DFT results

Task: estimate the DFT (PBEsol) result for Sn2GeSi7 (space group Imm2) (remark: without LO-TO splitting).
Answer: highest optical phonon frequency at Γ 463 cm^-1

Q: What does PET-OMat-S (machine-learned potential) give for CdHg4Se4Te (space group Imm2)?
A: The ΔHf is -0.25 eV/atom.

Task: estimate the vdW-DF2 result for LuPd2Au (space group C2/m).
Answer: computed energy gap 0.00 eV

Q: What does EAM (force field) give for CoNiAg (space group I4mm) (remark: without LO-TO splitting)?
A: The highest optical phonon frequency at Γ is 242 cm^-1.

Q: What does PBEsol0 give for CsRb2I3 (space group P-3m1) (remark: without LO-TO splitting)?
A: The highest optical phonon frequency at Γ is 90 cm^-1.

Task: estimate the hybrid DFT (HSE06) result for ordered PtAl0.25Ga0.75 (space group Im-3m).
Answer: ΔHf -0.75 eV/atom

Task: estimate the rVV10 result for Bi4Se3 (space group R-3m).
Answer: V/N 32.0 Å³/atom

Q: What does DFT (r2SCAN) give for Ti4Ta4CrMo (space group P-1) (ε_biax = -2.4% in the (001) plane)?
A: The longest Ti bond length in the first coordination shell is 3.365 Å and the strain component in the direction normal to (001) is 2.300 %.

Task: estimate the DFT (PBEsol) result for SrGaAlS4 (space group P4/nbm) (at the lattice parameters of SrGaAlSe4).
Answer: lowest optical phonon frequency at Γ (imaginary shown as negative) 47.90 cm^-1, ⟨ε∞⟩ 4.815, isotropically averaged refractive index n(λ → ∞) 2.194 and optical anisotropy Δn (ne − no) 0.221

Task: estimate the hybrid DFT (HSE06) result for Cu2GeS3 (space group Imm2) (remark: doubtful).
Answer: computed energy gap 0.64 eV
Experimentally, Cu2GeS3 (Cc) has a band gap of 1.65 eV (powder, 295 K, quantum-efficiency edge).

Task: estimate the r2SCAN+D3(BJ)-ATM result for K2LiScBr6 (space group I4/m) (remark: doubtful: it includes the strain energy of another functional's geometry).
Answer: ΔHf -2.12 eV/atom

Q: What does DFT (r2SCAN) give for BaSiSe3 (space group C2/m)?
A: The conduction-band effective mass is 0.73 m_0.

Task: estimate the DFT (LDA) result for Tl2CuSbS4 (space group I-42m).
Answer: V/N 25.8 Å³/atom

Task: estimate the DFT (r2SCAN) result for stannite-type Cu2ZnGeSe4 ([001]–[100] shear strain: +1.8%) (remark: doubtful: the gap is so narrow that the bands may be crossed or inverted).
Answer: computed lowest direct band-gap energy E_dir 0.091 eV
Measurements on unstrained Cu2ZnGeSe4 (I-4) find a band gap of 1.38 eV (powder, diffuse reflectance).

Q: What does HSE06+D3(BJ) give for FeS (space group P4/nmm) (uniaxial strain ε = +2% along [100])?
A: The lowest optical phonon frequency at Γ (imaginary shown as negative) is 268.6 cm^-1.

Q: What does r2SCAN-L give for Ti2NiSi2 (space group P4/mbm)?
A: The electronic DOS in a window of about ±0.2 eV centered on the Fermi energy is 0.559 states/eV per atom.

Task: estimate the hybrid DFT (HSE06) result for Fe2BiSbO8 (space group Immm).
Answer: computed energy gap 2.07 eV

Q: What does DFT (PBEsol) give for Y2Se3 (space group Fddd) (at the lattice parameters of Y2S3)?
A: The computed lowest direct band-gap energy E_dir is 0.649 eV.

Task: estimate the PET-OMat-S (machine-learned potential) result for SrPtZn2 (space group R-3m).
Answer: lowest optical phonon frequency at Γ (imaginary shown as negative) 47.26 cm^-1

Task: estimate the DFT (LDA) result for CoPtSi (space group F-43m) (at the lattice parameters of IrPtSi).
Answer: lowest optical phonon frequency at Γ (imaginary shown as negative) 191.5 cm^-1

Task: estimate the DFT (r2SCAN) result for GaIn3PAs3 (space group Cm).
Answer: ΔHf -0.39 eV/atom

Q: What does MACE-MPA-0 (machine-learned potential) give for ScInTe2 (space group P63/mmc)?
A: The lowest optical phonon frequency at Γ (imaginary shown as negative) is 31.62 cm^-1.

Q: What does rMS-RPBEl give for Cu2Sn (space group Fd-3m)?
A: The V/N is 15.3 Å³/atom.

Q: What does hybrid DFT (HSE06) give for ordered Mg0.5Hg0.5Te (space group Pmn2_1) (at 4 GPa) (remark: doubtful: two programs disagree under PBEsol)?
A: The length of lattice vector a is 4.501 Å, the lattice parameter b is 8.914 Å, the c is 6.320 Å, the density ρ is 6.289 g/cm³, the shortest Hg–X distance (X in the first shell) is 2.766 Å and the longest Hg bond length in the first coordination shell is 2.774 Å.